First-principles data

At the PET-OMat-S (machine-learned potential) level, orthorhombic MnFe7B4 (Cmm2, #35) shows a formation energy of -0.31 eV/atom.

At the DFT (r2SCAN) level, tetragonal AgTlSe2 (I-4m2, #119) shows a formation energy of -0.03 eV/atom.

At the DFT (r2SCAN) level, KInTe2 (I4/mcm) shows a formation energy of -0.89 eV/atom.

At the SevenNet-0+D3(BJ) (machine-learned potential) level, orthorhombic ordered Sn0.5Ge0.5O2 (Pmn2_1, #31) shows a formation energy of -1.75 eV/atom.

At the DFT-PBEsol level, tetragonal calcium zirconate (P4mm, #99) (remark: doubtful: it includes the strain energy of another functional's geometry) shows a formation energy of -3.30 eV/atom. Measurements on CaZrO3 (Pnma) find a formation enthalpy of -1767 kJ/mol, or -3.662 eV/atom (298 K, Kubaschewski's thermochemical tables).

At the PET-OMat-S (machine-learned potential) level, perovskite-type Mn4C (Pm-3m) shows a formation energy of -0.05 eV/atom.

At the DFT (LDA) level, orthorhombic Co3Ni3Cd2N2 (Pmmm, #47) (remark: doubtful: it includes the strain energy of another functional's geometry) shows a formation energy of -0.21 eV/atom.

According to SevenNet-l3i5 (machine-learned potential), hexagonal TiTaC2 (P-6m2, #187) has a formation energy of -0.61 eV/atom.

According to DFT-PBE, trigonal Na2VF6 (P-3m1, #164) has a formation energy of -2.81 eV/atom.

According to DFT (LDA), tetragonal GeYSbS4 (I-4m2, #119) (remark: doubtful: it includes the strain energy of another functional's geometry) has a formation energy of -0.93 eV/atom.

At the SevenNet-l3i5+D3(BJ) (machine-learned potential) level, cubic GeCO4 (F-43m, #216) shows a formation energy of -0.99 eV/atom.

According to DFT (LDA), orthorhombic Pb2PTaO6 (Amm2, #38) (remark: doubtful: it includes the strain energy of another functional's geometry) has a formation energy of -2.12 eV/atom.